Pt2CuAu in Fm-3m by PET-MAD-S 1.6 (machine-learned potential) (remark: without LO-TO splitting) => maximum zone-center phonon frequency (no LO-TO splitting) 160 cm^-1
Mo₃Si₂Zr₃ in R32 by PET-OMAD-S (machine-learned potential) (remark: without LO-TO splitting) => maximum zone-center phonon frequency (no LO-TO splitting) 299 cm^-1
MgZn2O3 in P3m1, +1.5% biaxial strain in the (0001) plane, other dimensions held by vdW-DF-cx (remark: without LO-TO splitting) => maximum zone-center phonon frequency (no LO-TO splitting) 566 cm^-1
MoS₂Se₂W, 2D sheet, uniaxially strained by +3.2% along a shortest lattice vector by PET-MAD-S 1.6+D3(BJ) (machine-learned potential) (remark: without LO-TO splitting) => maximum zone-center phonon frequency (no LO-TO splitting) 395 cm^-1
Al₂GaIn₃Sb₆ in P-4m2 by DFT (PBEsol) (remark: without LO-TO splitting) => maximum zone-center phonon frequency (no LO-TO splitting) 314 cm^-1
CdS2 in Pa-3, on the lattice of ZnS2 by PET-MAD-S 1.6 (machine-learned potential) (remark: without LO-TO splitting) => maximum zone-center phonon frequency (no LO-TO splitting) 580 cm^-1
3C-SiC in F-43m, -3% biaxial strain in the (001) plane, other dimensions held by EDIP (force field) (remark: without LO-TO splitting) => maximum zone-center phonon frequency (no LO-TO splitting) 1137 cm^-1 [experiment: unstrained SiC (3C (zinc blende), F-43m): highest zone-centre phonon 797.5 cm⁻¹ (292 K, FTIR reflectance)]
Cl₃Cu₄I in P-43m, (111) biaxial strain, ε = -3% by MACE-MPA-0 (machine-learned potential) (remark: without LO-TO splitting) => maximum zone-center phonon frequency (no LO-TO splitting) 209 cm^-1
O₂Sn in P4₂/nmc by DFT-LDA (remark: without LO-TO splitting) => maximum zone-center phonon frequency (no LO-TO splitting) 720 cm^-1 [experiment: O2Sn (rutile, P42/mnm): highest zone-centre phonon 782 cm⁻¹ (single crystal, B2g)]
SiTa in Fm-3m by DFT (PBEsol) (remark: without LO-TO splitting) => maximum zone-center phonon frequency (no LO-TO splitting) 371 cm^-1
C1b MnPtSb by r2SCAN meta-GGA (remark: without LO-TO splitting) => maximum zone-center phonon frequency (no LO-TO splitting) 183 cm^-1
BaHgS2 in R-3m by DFT (PBE) (remark: without LO-TO splitting) => maximum zone-center phonon frequency (no LO-TO splitting) 357 cm^-1